Calculated properties

We ran PBEsol on Mg₂Cd₄Se₃Te₃ in P3m1 (at 1.5 gigapascals) and found that its V/N is 29.7 Å3/atom.
We ran LDA on NiAg₃ in P4/mmm (remark: doubtful) and found that its N(E) within ~0.2 eV of E_F is 0.525 states/eV per atom.
We ran PBE on α-Li₃N and found that its V/N is 11.1 Å3/atom. In the lab, it shows a volume of 11.36 Å³/atom (diffraction).
We ran PBE+D3(BJ) on HfTiI₈ in P2 (+1% [100] uniaxial strain) (remark: doubtful) and found that its electron effective mass is 2.18 m₀.